Relaxed structures from a DFT study of Pt on Cd's site in CdSe (P63mc)

They can include metastable forms and reference structures, such as a clean host or a free molecule. Learned potentials proposed many of the starting structures, and made any amorphous part.

A periodic cell (Cd23PtSe24, net moment 2 μB), relaxed in HSE06 with forces of up to 0.13 eV/Å left:
48
Lattice="8.6326 0 -7.0431 -4.3163 7.476 -7.0431 4.3163 7.476 7.0431" pbc="T T T"
Cd 4.326 5.022 -10.563
Se 4.287 4.98 -7.911
Se 2.096 8.739 -7.926
Se 6.464 8.656 -7.889
Cd 4.356 2.476 -7.053
Cd 6.506 6.135 -7.047
Cd 2.13 6.243 -7.03
Cd -2.198 6.293 -7.031
Cd 4.296 9.945 -7.043
Pt 8.423 2.368 -6.848
Se 4.339 2.475 -4.392
Se 8.772 2.575 -4.373
Se -2.116 6.232 -4.374
Se 2.147 6.217 -4.372
Se 6.493 6.229 -4.396
Se 0.052 9.983 -4.393
Se 4.335 9.995 -4.391
Se 8.621 10.013 -4.429
Se 6.507 13.772 -4.423
Cd 6.576 1.316 -3.55
Cd 0.005 4.923 -3.469
Cd 4.332 4.976 -3.539
Cd 8.661 5.042 -3.469
Cd -2.071 8.714 -3.486
Cd 2.199 8.715 -3.509
Cd 6.495 8.724 -3.541
Cd 4.356 12.506 -3.535
Cd 2.146 1.278 -3.446
Se 10.855 8.761 -1.023
Se 4.31 4.978 -0.886
Se 2.132 8.65 -0.863
Se 6.487 8.726 -0.891
Se -0.005 12.463 -0.879
Se 4.273 12.496 -0.882
Se 1.911 1.36 -0.788
Se -0.03 4.702 -0.806
Se 8.629 4.992 -0.829
Cd 4.298 9.969 -0.06
Cd 4.224 2.493 0.003
Cd 2.094 6.118 -0.013
Cd 6.457 6.243 0.018
Cd 10.804 6.29 -0.037
Cd -0.016 9.964 -0.03
Se 2.182 6.227 2.623
Se 4.349 9.97 2.579
Se 6.499 6.276 2.666
Cd 2.168 8.746 3.376
Cd 4.353 5.003 3.519

A periodic cell (Cd23PtSe24, net moment 2 μB), relaxed in DD-RSH-CAM:
48
Lattice="8.6326 0 -7.0431 -4.3163 7.476 -7.0431 4.3163 7.476 7.0431" pbc="T T T"
Cd 4.33 5.023 -10.563
Se 4.286 4.977 -7.912
Se 2.088 8.734 -7.917
Se 6.459 8.654 -7.885
Cd 6.505 6.134 -7.048
Cd 2.129 6.236 -7.026
Cd -2.199 6.292 -7.035
Cd 4.289 9.941 -7.043
Pt 8.423 2.368 -6.836
Se 4.342 2.472 -4.396
Se 8.77 2.581 -4.358
Se -2.113 6.233 -4.377
Se 2.145 6.218 -4.369
Se 6.492 6.232 -4.396
Se 0.051 9.982 -4.393
Se 4.336 9.999 -4.39
Se 8.626 10.014 -4.428
Se 6.513 13.778 -4.424
Cd 6.575 1.319 -3.535
Cd 0.006 4.923 -3.466
Cd 4.331 4.973 -3.541
Cd 8.661 5.055 -3.461
Cd -2.07 8.713 -3.483
Cd 2.201 8.716 -3.51
Cd 6.497 8.729 -3.544
Cd 4.361 12.511 -3.54
Cd 2.149 1.281 -3.449
Se 10.863 8.764 -1.023
Se 4.307 4.974 -0.888
Se 2.13 8.646 -0.862
Se 6.491 8.724 -0.895
Se -0.006 12.458 -0.88
Se 4.27 12.496 -0.888
Se 1.906 1.355 -0.791
Se -0.035 4.698 -0.804
Se 8.628 4.993 -0.821
Cd 4.299 9.969 -0.075
Cd 4.208 2.488 0.003
Cd 2.088 6.113 -0.018
Cd 6.451 6.244 0.019
Cd 10.805 6.29 -0.038
Cd 8.68 9.945 -0.016
Cd -0.019 9.959 -0.031
Se 2.183 6.23 2.622
Se 4.357 9.975 2.566
Se 6.499 6.278 2.667
Cd 2.178 8.752 3.37
Cd 4.352 5.003 3.519
